1. Cd4Te3Se (P-43m): PBE+D3(BJ) bulk modulus B 42 GPa
2. TiMoN$_2$ (P-3m1), (10-10)-oriented surface, 9.8 Å thin film: revPBE workfunction 3.8 eV
3. Ge$_3$Si$_3$N$_8$ (P-6), neutral nitrogen vacancy defect (Vac$_\text{N}$) (next to 3 Si), 28-atom simulation cell: PBEsol+D3(BJ) cell spin magnetic moment 0.994 μB, highest spin moment of any atom 0.196 μB
4. rhombohedral indium monoselenide: LDA (remark: doubtful: it includes the strain energy of another functional's geometry) E$_{form}$ -0.5 eV per atom [experiment: formation enthalpy = -118 kJ/mol (at 298 K)]
5. RbAlO$_2$ (rubidium aluminate) (Pna2$_1$): PBE+D3(BJ) electron effective mass m* 0.38 m₀
6. NbW$_2$Mo$_2$ (Fmm2), (010)-oriented surface, 6.7 Å thin film: PBEsol surface energy γ 3.3 J m-2
7. Pt$_4$SSe$_7$, substitutional antimony on the platinum site (Sb$_\text{Pt}$) (site 1 of 3) in a sheet, 1 out of 8: r2SCAN+rVV10 highest spin moment of any atom 0.091 μB
8. NaCl-type barium telluride: PBEsol volume per atom 42 Å³ per atom [experiment: volume = 42.62 Å³/atom (diffraction)]
9. SnGeSi2O8 (P1): PBE electron effective mass m* 0.68 m₀
10. NbPt$_2$Si$_3$ (Pmc2$_1$), neutral silicon vacancy defect (Vac$_\text{Si}$) (next to 2 Nb, 4 Pt and 2 Si), 24-atom simulation cell: LDA density of states within about 0.4 eV of the Fermi energy 0.428 states/eV per atom
11. In$_2$CO (P3m1), substitutional chlorine on the oxygen site (Cl$_\text{O}$), 1 out of 9: r2SCAN density of states within about 0.4 eV of the Fermi energy 0.136 states/eV per atom
12. Ni, (0001) film, about 12 Å thick, with Cu for the outermost Ni: r2SCAN density of states within about 0.2 eV of the Fermi energy 0.998 states/eV per atom, DOS spin polarization near E$_F$ -69.29 %, highest spin moment of any atom 0.723 μB